First-principles data

DFT (r2SCAN) gives CuSbTe2 in P21/m a formation energy of -0.1 eV/atom. MACE-MPA-0 (machine-learned potential) predicts that Al4As3Sb in Amm2 (remark: without LO-TO splitting) has a highest zone-center phonon frequency of 335 cm-1. SCAN predicts that an atomically thin sheet of S3Sb4Se3 (remark: doubtful) has an ionization energy of 5.6 eV. DFT-PBEsol gives CaCd3O4 in Cmmm a bulk modulus of 136 GPa. SevenNet-0 (machine-learned potential) predicts that S2Se2SnZr in P-4 (ε_biax = +0.8% in the (110) plane) has an energy relative to the unstrained cell of 0.215 meV/atom and a mean in-plane stress, positive in tension of 0.136 GPa. TASK predicts that Al3As4In2P in Imm2 (ε_biax = +3% in the (001) plane) has a theoretical smallest direct gap of 2.139 eV. SevenNet-l3i5 (machine-learned potential) predicts that AlMg2O6V in R3 has a volume of 10 Å³/atom. DFT (r2SCAN) gives CdMgO6Sn4 in Pm (ε_biax = +1% in the (001) plane) a theoretical smallest direct gap of 1.324 eV. DFT (r2SCAN) gives CoCr5 in Cmmm (remark: doubtful) a formation energy of 0.1 eV/atom. TASK predicts that FeK2Se2 in Ibam has a theoretical band gap of 1.1 eV. DFT-PBEsol predicts that La2Ni4ZnTl3 in P-4m2 has a formation energy of -0.2 eV/atom. DFT-PBEsol predicts that HfNi3 in Pmmn (lattice parameters set to NbNi3 values) has an elastic Debye temperature of 393.4 K. MACE-MPA-0 (machine-learned potential) predicts that Ba4SbSe8Y in Cmmm has a lowest optical phonon at the zone centre (negative if imaginary) of -49.48 cm⁻¹. HSE06+D3 predicts that methane in I-43m has a mean distance to the nearest neighbour of 1.089 Å, a shortest distance from C to its first shell of neighbours of 1.089 Å and a longest distance from C to its first shell of neighbours of 1.089 Å. DFT (r2SCAN) gives Ag2CoCu2 in I4/mmm (+2% (001) biaxial strain, out-of-plane dimension fixed) a theoretical band gap of 0.0 eV. r2SCAN0 gives Ag4Cl2IBr in Aem2 a theoretical band gap of 3.3 eV. PET-OMAD-S (machine-learned potential) predicts that TaW3 in Immm (ε_biax = -3% in the (100) plane) has a volume of 16 Å³/atom. DFT (r2SCAN) predicts that Pb2STe in R3m (+1% biaxial strain in the (0001) plane, other dimensions held) (remark: doubtful) has a hole mass (harmonic mean over directions) of 0.182 m_e. SevenNet-l3i5 (machine-learned potential) gives CoIr2Sc in P4/mmm a shear modulus (Hill average) of 70.38 GPa, a Young's modulus (Hill average) of 190.2 GPa, an elastic constant C11 of 281.8 GPa, an elastic constant C12 of 154.8 GPa, an elastic constant C13 of 197.7 GPa and an elastic constant C33 of 252.0 GPa. DFT (LDA) gives Pt2Se10Sn2Ti in C2/m (external pressure of 6 GPa) a density of states within about 0.4 eV of the Fermi level of 0.258 states/eV per atom. rev-vdW-DF2 gives antimony(III) selenide in P-3m1 an elastic constant C44 of 9.62 GPa and a Poisson's ratio (Hill average) of 0.298. rVV10+SOC predicts that Sn2SrTe3 in P-3m1 has a bulk modulus of 38 GPa. mBEEF gives C6H28N6S6Si2 in P-1 (remark: doubtful) a hole mass (harmonic mean over directions) of 5.729 m_e. As measured, unstrained GeO2 (P42/mnm) has a volume of 9.23 Å³/atom (diffraction). rigid-ion Morse (force field) predicts that alpha-PbO2-type germanium oxide (ε_biax = -2% in the (010) plane) has a volume of 9 Å³/atom. HSE06@PBE predicts that KGaBr6 in P1 has a theoretical smallest direct gap of 3.410 eV. TASK gives BiPRb2Sn2 in P3m1 (remark: doubtful: the gap is so narrow that the bands may be inverted) a mean electron effective mass of 0.27 m_e. hybrid DFT (HSE06) predicts that HfSi4TiZr4 in P4/m has a theoretical band gap of 0.0 eV. SevenNet-l3i5 (machine-learned potential) gives BiLa2N in P4/nmm a volume of 28 Å³/atom. PET-MAD-S 1.6 (machine-learned potential) predicts that BaGa3H3Ra2Si3 in R3 has an elastic constant C44 of 30.25 GPa, a Poisson's ratio (Hill average) of 0.231, a longitudinal speed of sound in a polycrystal of 3.880 km/s, a transverse speed of sound in a polycrystal of 2.295 km/s and an elastic Debye temperature of 269.4 K. MACE-MPA-0 (machine-learned potential) predicts that Sr2Al3GaSe8 in Pm has a bulk modulus of 33 GPa. MS1 predicts that CoNi3S2Se2 in Cmm2 has a density of states within about 0.2 eV of the Fermi level of 0.606 states/eV per atom, a spin polarisation near the Fermi level of 40.33 % and a largest spin moment on one atom of 1.244 μB. PET-OMat-S (machine-learned potential) predicts that In3NiRh2Y3 in P-62m has a lowest optical phonon at the zone centre (negative if imaginary) of 75.33 cm⁻¹.